Calculated properties

Crystal  Space group  System  Method  Remark  Result  measured
BiSb2ScSe2Te4  -  ultrathin sheet  DFT-PBE  -  hole mass (harmonic mean over directions) 0.882 m_e  -
GaInLu3N5  R3m  -  DFT (LDA)  -  hole mass (harmonic mean over directions) 0.630 m_e  -
PbZrO3  Amm2  -3% biaxial strain in the (001) plane, other dimensions held  DFT-PBE  -  hole mass (harmonic mean over directions) 0.547 m_e; mean in-plane stress, positive in tension -10.91 GPa  -
anti-Ruddlesden-Popper Ca4OP2  -  +2.25% biaxial strain in the (110) plane  DFT-PBE  -  hole mass (harmonic mean over directions) 0.425 m_e  -
Ge6SSe2Te3  C2  -  DFT-PBE  doubtful: the gap is so narrow that the bands may be inverted  hole mass (harmonic mean over directions) 0.125 m_e  -
InO3Sc  R-3c  -  DFT-PBE  -  hole mass (harmonic mean over directions) 0.776 m_e  -
F6HfK2  C2/c  -  DFT (LDA)  doubtful  hole mass (harmonic mean over directions) 6.189 m_e  -
cubic perovskite GeI3Tl  -  -  DFT (r2SCAN)  -  hole mass (harmonic mean over directions) 0.029 m_e  -
InGa3TeSe3  P3m1  -2.4% biaxial strain in the (0001) plane  DFT (LDA)  -  hole mass (harmonic mean over directions) 0.343 m_e  -
NbO4Y  Cmmm  -  DFT-PBEsol  -  hole mass (harmonic mean over directions) 2.257 m_e  -
GaN2Y  R-3m  -  DFT (r2SCAN)  -  hole mass (harmonic mean over directions) 0.708 m_e  -
brizziite (NaO3Sb)  -  -  DFT-PBE  doubtful  hole mass (harmonic mean over directions) 4.950 m_e  -
CuGaSiO4  Cc  +1% biaxial strain in the (001) plane  DFT-PBE  -  hole mass (harmonic mean over directions) 3.123 m_e; energy relative to the unstrained cell 1.094 meV/atom; mean in-plane stress, positive in tension 1.466 GPa  -
GeN8Si3Sn2  Pm  -2.4% uniaxial strain along [001]  PBE+D3  -  hole mass (harmonic mean over directions) 1.520 m_e  -
GaIn3O6  R3  -0.8% biaxial strain in the (10-10) plane  DFT-PBEsol  doubtful  hole mass (harmonic mean over directions) 1.666 m_e  -
SnGe2SiO8  Pmmm  -1% uniaxial strain along [010]  DFT-PBE  -  hole mass (harmonic mean over directions) 1.552 m_e; energy relative to the unstrained cell 1.331 meV/atom; uniaxial stress, positive in tension -3.860 GPa  -
MgO4Zn3  P3m1  +2% uniaxial strain along [0001]  DFT-PBEsol  -  hole mass (harmonic mean over directions) 0.615 m_e; energy relative to the unstrained cell 1.904 meV/atom; uniaxial stress, positive in tension 2.796 GPa  -
AuBr4Ga  -  ultrathin sheet  DFT-PBE  doubtful  hole mass (harmonic mean over directions) 1.971 m_e  -
PbSe2O5  P21/c  -0.5% uniaxial strain along [010]  r2SCAN+rVV10  -  hole mass (harmonic mean over directions) 1.520 m_e  -
BaCaO6Ti2  P4/mmm  +4.5% biaxial strain in the (110) plane  DFT-PBE  doubtful  hole mass (harmonic mean over directions) 1.269 m_e  -
Ba4InNbO8  C2/m  -  DFT (r2SCAN)  doubtful  hole mass (harmonic mean over directions) 1.804 m_e  -
AlO4P  I-4  -1.5% biaxial strain in the (001) plane  optB88-vdW  -  hole mass (harmonic mean over directions) 5.503 m_e  -
orthorhombic GeS  Pnma  +2% biaxial strain in the (100) plane  rev-vdW-DF2  -  hole mass (harmonic mean over directions) 0.519 m_e; energy relative to the unstrained cell 4.690 meV/atom; mean in-plane stress, positive in tension 1.808 GPa  unstrained GeS (orthorhombic layered, Pnma): hole mass = 1.59 m_e (along b, 77 K, ARPES)
Mo3Se8W  Pmm2  +1.5% biaxial strain in the (010) plane  r2SCAN+rVV10  -  hole mass (harmonic mean over directions) 0.830 m_e  -
Ba5P4  Pnma  -  DFT-PBE  -  hole mass (harmonic mean over directions) 0.619 m_e  -
GeSi  P3m1  -  DFT-PBEsol  -  hole mass (harmonic mean over directions) 0.141 m_e  -
C2SiTi  R3m  -  DFT-PBE  -  hole mass (harmonic mean over directions) 1.426 m_e  -
KLiN2Sn  P-4m2  +1% biaxial strain in the (100) plane, other dimensions held  DFT (r2SCAN)  -  hole mass (harmonic mean over directions) 1.776 m_e; energy relative to the unstrained cell 1.125 meV/atom; mean in-plane stress, positive in tension 1.380 GPa  -
AlAs  -  -1.2% uniaxial strain along [001]  PBE+D3(BJ)  -  hole mass (harmonic mean over directions) 0.283 m_e; energy relative to the unstrained cell 0.753 meV/atom; uniaxial stress, positive in tension -0.864 GPa  -
AlCu2GaO4  Imm2  -1% biaxial strain in the (001) plane  r2SCAN+D4  doubtful  hole mass (harmonic mean over directions) 2.176 m_e  -
BGaN2  P-4m2  -  r2SCAN+D4  -  hole mass (harmonic mean over directions) 0.537 m_e  -
ramsdellite MnO2  -  +3% biaxial strain in the (001) plane, other dimensions held  DFT-PBE  -  hole mass (harmonic mean over directions) 2.285 m_e; largest spin moment on one atom 2.665 μB; energy relative to the unstrained cell 22.86 meV/atom; mean in-plane stress, positive in tension 11.77 GPa  unstrained MnO2 (P42/mnm): ordered moment = 2.34 μB (for Mn)